Simulation summary

γ′-AlNi3 (Pm-3m, #221); DFT (LDA); net spin moment: 0.0 μB per atom [experimental value: saturation moment per atom 0.0563 μB (magnetization measurement)]
orthorhombic ScInN2 (Pmm2, #25), (001) in-plane biaxial strain of +0.75%; DFT-PBEsol; calculated band gap Eg: 1.4 eV
hexagonal Lu2Sc2Ge3 (P-6m2, #187), pressurized to 6 GPa; DFT-PBEsol; density of states N(E) averaged over approximately EF ± 0.2 eV: 0.809 states/eV per atom
SnZnO2 (P3m1); RPBE+U; calculated smallest direct gap: 0.818 eV
monoclinic stannic chloride (P2/c, #13); PBE+D3(BJ) (remark: doubtful); volume per atom: 27 Å³/atom
Mg3ZnS4 (Pm-3m), -1.5% biaxial strain in the (001) plane; RPBE (remark: without LO-TO splitting); top zone-centre optical mode: 314 cm-1
Ga2SeS, isolated sheet; DFT-PBE; lowest zone-center optical phonon frequency (negative if imaginary): 98.16 cm-1
lonsdaleite-type elemental tin, P63/mmc starting geometry; GFN1-xTB (tight binding); volume per atom: 35 Å³/atom [experimental value: Sn (I41/amd): volume 27.05 Å³/atom (diffraction)]
orthorhombic LaLuCr2O6 (Pmc21, #26); PBE+U; volume per atom: 12 Å³/atom
monoclinic PbS2O5 (P21/c, #14), (001) in-plane biaxial strain of +1%; DFT-PBEsol (remark: doubtful: the k-points may have missed a band edge, or a crossing of bands); electron effective mass: 1.46 m_e
monoclinic Na5LiF6 (C2/m, #12), uniaxially strained by -1.5% along [100]; DFT-PBE; calculated band gap Eg: 6.3 eV
BiSb3SeTe5 (Imm2), -0.75% biaxial strain in the (001) plane; DFT-PBEsol; volume per atom: 30 Å³/atom
rhombohedral Ti2Si3C5 (R3m, #160), (0001) in-plane biaxial strain of +3%; DFT-r2SCAN; elastic strain energy: 26.18 meV/atom; mean in-plane stress σ∥ (positive = tensile): 11.81 GPa
tetragonal GeTiO4 (P-421m, #113); RPBE; hole conductivity effective mass (directional harmonic mean): 1.708 m_e
alpha-scandium; DFT-PBE; lowest zone-center optical phonon frequency (negative if imaginary): 130.4 cm-1
monoclinic Zr3NbMo2N6 (Cm, #8); DFT-r2SCAN; shortest Mo–neighbor distance in the first coordination shell: 2.204 Å; maximum first-shell bond length around molybdenum: 2.376 Å